DFT results

Compound	Symmetry	System	Functional	Remark	Result	observed
ordered Hf₀.₅Ti₁.₅NbN₃	P4/mmm	-	r²SCAN	-	lattice constant a 3.084 Å; lattice constant c 13.05 Å; density 7.921 g/cm³; mean distance to the nearest neighbour 2.124 Å	-
PtNi₃Si₄	Pmc2₁	+1% [100] uniaxial strain	GGA-PBE	-	density of states within about 0.4 eV of the Fermi level 0.273 states/eV per atom; uniaxial stress, positive in tension 1.087 GPa	-
BiAsSe2Te	R3m	-	DFT-LDA	-	hole mass (harmonic mean over directions) 0.113 m_e	-
AuPtCd₂Pb₂	F222	-	AM05	-	lowest optical phonon at the zone centre (negative if imaginary) 38.70 cm⁻¹	-
tetragonal tin monophosphide	-	-	PBE+D3(BJ)	-	density of states within about 0.2 eV of the Fermi level 0.256 states/eV per atom; mean Fermi velocity 13.37 10⁵ m/s	-
La6Mn23C	Fm-3m	-	GGA-PBE	-	energy of formation 0.29 eV per atom	-
simple cubic antimony	-	starting from the Pm-3m structure	DFT-LDA	-	volume 28.4 Å³ per atom	volume = 31.55 Å³/atom (diffraction)
SnTi2HfO6	P4/mmm	at 6 GPa	PET-MAD-S 1.6 (machine-learned potential)	-	volume 11.1 Å³ per atom	-
SrPbTi2O6	P4/mmm	-	MACE-MPA-0 (machine-learned potential)	-	volume 12.4 Å³ per atom	-
CoZnTe2	R3m	-	GGA-PBEsol	-	volume 25.0 Å³ per atom	-
Hg₃GaN	Pm-3m	-	SevenNet-0 (machine-learned potential)	-	elastic constant C11 36.52 GPa; elastic constant C12 94.71 GPa; elastic constant C44 -2.24 GPa	-
HfMo₂N₃	P-3m1	-	SevenNet-l3i5 (machine-learned potential)	-	shear modulus (Hill average) 97.13 GPa; Young's modulus (Hill average) 266.0 GPa; energy relative to the P-6m2 order 8.966 meV/atom; Poisson's ratio (Hill average) 0.369; longitudinal speed of sound in a polycrystal 6.697 km/s; transverse speed of sound in a polycrystal 3.048 km/s	-
RbLaSn₂O₆	P4/mmm	+1.5% biaxial strain parallel to (100)	MACE-MPA-0 (machine-learned potential)	-	volume 14.3 Å³ per atom	-
LiW2O6	Fm-3m	-	PET-OMAD-S (machine-learned potential)	-	volume 12.5 Å³ per atom	-
Pb3SSeTe	P3m1	-	GGA-PBEsol	-	volume 29.0 Å³ per atom	-
InGaAlP₃	P3m1	-	PET-OMat-S (machine-learned potential)	without LO-TO splitting	top optical phonon 436 cm⁻¹	-
ordered Cd₀.₅Mg₀.₂₅Zn₀.₂₅S₀.₅Se₀.₅	Fmm2	-	PET-MAD-S 1.6 (machine-learned potential)	-	volume 24.8 Å³ per atom	-
silicon carbide	P6₃/mmc	+1% [11-20] uniaxial strain	DFT-LDA	-	volume 8.4 Å³ per atom	unstrained SiC (R3m): volume = 10.33 Å³/atom (diffraction)
MnTe	Fm-3m	no spin	TPSS	-	density of states within about 0.4 eV of the Fermi level 2.401 states/eV per atom	-
CoNi₂Cu	P2/m	(010) plane strained biaxially by -3.6%, remaining dimensions unchanged	GGA-PBE	-	density of states within about 0.2 eV of the Fermi level 1.214 states/eV per atom; mean Fermi velocity 2.452 10⁵ m/s; spin polarisation near the Fermi level -70.62 %; largest spin moment on one atom 1.548 μB	-
Cs₂AuF₄	I4/mmm	+2.4% biaxial strain parallel to (001)	GGA-PBEsol	-	theoretical band gap 0.00 eV	-
RuNi3GeSi3	Pm	-	r²SCAN	-	density of states within about 0.2 eV of the Fermi level 0.209 states/eV per atom	-
C40 tantalum disilicide	-	-	PET-OMAD-S (machine-learned potential)	-	volume 14.3 Å³ per atom	volume = 14.47 Å³/atom (diffraction)
ordered Ge₀.₅Si₀.₅O₂	P6₃	same cell size and shape as SnSiO₄	MACE-MPA-0 (machine-learned potential)	-	lowest optical phonon at the zone centre (negative if imaginary) 59.59 cm⁻¹	-